DFT results

| Formula | Space group | Case | Method | Remark | Result | measured |
|---|---|---|---|---|---|---|
| CoMoPt | P21/m, No. 11 | - | PBEsol | - | minimum optical phonon frequency ω_min at the Γ point (imaginary modes negative) 122.5 cm⁻¹ | - |
| Br2CSe4 | Pna21, No. 33 | - | HSE06+D3 | - | lattice parameter a 21.28 Å; b-axis lattice constant 4.428 Å; lattice parameter c 8.564 Å; calculated density 4.014 g/cm³; average nearest-neighbor distance ⟨d_NN⟩ 2.114 Å | a = 21.169, b = 4.176, c = 8.496 Å (diffraction, on the paper's own axes) |
| Zr2Sn2PtSe10 | P3m1 | - | HSE06 | - | theoretical direct gap E_g,dir 1.480 eV | - |
| C6H12N4O8Ge | P-1 | - | HSE06+D3(BJ) | doubtful: the cell isn't fully relaxed | theoretical VBM–CBM gap 4.93 eV | - |
| Ti3Ni4Ge2Si2 | Immm | - | MVS | - | theoretical VBM–CBM gap 0.00 eV | - |
| NbMo2S3Se3 | P3m1 | +0.5% uniaxial strain along [1-100] | rev-vdW-DF2 | - | volume per atom 19.5 A^3/atom | - |
| Al2AsIn4P3Sb2 | R3, No. 146 | biaxial ε_∥ = -0.75%, (10-10) plane | HSE06 | - | theoretical VBM–CBM gap 0.51 eV | - |
| VTe (vanadium monotelluride) | Cmcm, No. 63 | - | PBEsol | - | calculated density 7.168 g/cm³; average nearest-neighbor distance ⟨d_NN⟩ 2.756 Å; lattice parameter a 4.194 Å; b-axis lattice constant 7.197 Å; lattice parameter c 5.481 Å; average distance from the Te site to its 6 nearest neighbors 2.773 Å | - |
| Heusler AlCo2Ta | - | - | RPA@PBEsol | doubtful: it includes the strain energy of another functional's geometry | formation energy per atom -0.41 eV/atom | - |
| Au4Ca2GaGe3 | P-4m2, No. 115 | under 2 GPa pressure | PBEsol+SOC | doubtful: the average over energy may be far from the value at the Fermi level itself, and can even change the other way | DOS within ~0.2 eV of E_F 0.392 states/eV per atom | - |
| AsAuC2Ti4 | P-6m2, No. 187 | lattice parameters set to Ti4AuAsN2 values | revTPSS | - | theoretical VBM–CBM gap 0.00 eV | - |
| Al7CoNb2Ti2 | Imm2, No. 44 | - | SevenNet-l3i5 (machine-learned potential) | - | B_0 130 GPa | - |
| C4H12F4O2Te2Pb2 | P-1, No. 2 | under 4.5 GPa pressure | r2SCAN+rVV10 | - | theoretical direct gap E_g,dir 3.330 eV | - |
| Cu4Zn3 | Immm, No. 71 | under 7.5 GPa pressure | r2SCAN | - | volume per atom 11.7 A^3/atom | - |
| Ag6Co3Cu6Ru | Pm, No. 6 | uniaxial strain ∥ [100]: +1% | HISS | - | DOS within ~0.4 eV of E_F 0.256 states/eV per atom; spin polarization near the Fermi level -15.85 %; largest single-site spin moment (m_max) 2.153 μ_B | - |
| BiSbSc8Te6 | Fmm2, No. 42 | uniaxial strain ∥ [010]: -1% | SevenNet-0 (machine-learned potential) | - | E(ε) − E(0) 0.481 meV per atom; tension-positive uniaxial stress -0.587 GPa | - |
| Co2Pd3 | C2/m, No. 12 | - | PBEsol | - | magnetization M 0.96 μ_B/atom | - |
| Rh2AgGe | Pm-3m | - | HSE06 | doubtful: it includes the strain energy of another functional's geometry | energy relative to the ordered Fm-3m structure -54.14 meV per atom | - |
| LiNbO6W | P-421m, No. 113 | - | HSE06 | - | theoretical VBM–CBM gap 3.95 eV | - |
| SiC (carborundum) | P-4m2, No. 115 | - | GFN1-xTB (tight binding) | - | volume per atom 11.3 A^3/atom | SiC (R3m): volume = 10.35 Å³/atom (diffraction) |
| AsBa4I5 | Immm, No. 71 | - | HSE06 | - | theoretical VBM–CBM gap 2.12 eV | - |
| Cu3Bi | P63/mmc | - | PBEsol | - | DOS within ~0.2 eV of E_F 0.300 states/eV per atom | - |
| Cu3IrY2 | R-3m, No. 166 | - | r2SCAN | - | DOS within ~0.2 eV of E_F 0.573 states/eV per atom | - |
| Mg2O6SbSc | R3, No. 146 | - | BEEF-vdW | - | elastic stiffness c13 87.95 GPa; elastic stiffness c33 253.6 GPa; elastic stiffness c44 90.32 GPa; Voigt-Reuss-Hill Poisson ratio ν_VRH 0.256; isotropic aggregate V_P 7.731 km/s; transverse sound velocity v_t of the polycrystalline aggregate 4.424 km/s | - |
| Mo2Ta2W3 | R-3m, No. 166 | biaxial ε_∥ = -1%, (0001) plane | HSE12s | - | theoretical VBM–CBM gap 0.00 eV | - |
| AsCo2Ni9 | P4/mmm, No. 123 | - | PET-OMat-S (machine-learned potential) | - | B_0 187 GPa | - |
| ordered Ta0.5Nb0.5Ir5 | C2/m, No. 12 | - | SCAN+rVV10 | - | formation energy per atom -0.46 eV/atom | - |
| Gd2Mn2O7 | C2/m, No. 12 | -3.6% [100] uniaxial strain, lateral dimensions fixed | r2SCAN | - | magnetization M 1.82 μ_B/atom | - |
| ordered Hf0.5Ti0.5Pd2 | P42/mmc, No. 131 | - | PET-OMat-S (machine-learned potential) | - | B_0 158 GPa | - |
| CuNi | Pm-3m, No. 221 | - | rSCAN | - | magnetization M 0.13 μ_B/atom | - |
| NiTa | Pnma, No. 62 | - | PBEsol | - | volume per atom 14.1 A^3/atom | - |
| Co3Ni | P63/mmc, No. 194 | uniaxial strain ∥ [1-100]: -0.8% | MACE-MPA-0 (machine-learned potential) | - | E(ε) − E(0) 0.638 meV per atom; tension-positive uniaxial stress -2.361 GPa | - |